Simulation summary

Crystal; Symmetry; System; Method; Result; measured
sodium disilicate; P4/mmm; biaxially strained by -1% in the (100) plane; GGA-PBE; atomic volume 9.9 Å^3/atom; unstrained Na2Si2O5 (P21/c): volume 13.64 Å³/atom (diffraction)
Ca2LaFeO6; R-3; biaxially strained by -2.4% in the (0001) plane; GGA-PBE; strain along the (0001) plane normal 1.785 %; -
PdPtCo2O4; P2/m; -; GGA-PBE; "distance from palladium to the closest atom in its first coordination shell 2.019 Å; longest Pd bond length in the first coordination shell 2.019 Å"; -
K3CoO3; C2/m; -; PBE+U; magnetic moment 0.00 μ_B/atom; -
Mn2FeCo3Ni6; Pmm2; biaxially strained by +1.6% in the (001) plane; GGA-PBE; calculated VBM–CBM gap 0.00 eV; -
PtPdSi; Amm2; biaxially strained by +1.6% in the (001) plane; PET-MAD-S 1.6 (machine-learned potential); atomic volume 14.6 Å^3/atom; -
Cs2GeCl6; Fm-3m; -; r²SCAN; conduction-band effective mass 0.67 mₑ; -
PdNi; R-3m; -; LDA; "electronic density of states near the Fermi level (within about 0.2 eV) 1.657 states/eV per atom; average electron speed at the Fermi level 2.844 10⁵ m/s; spin polarization P close to the Fermi level -76.31 %; maximum spin magnetic moment on a single atom 0.791 μB"; -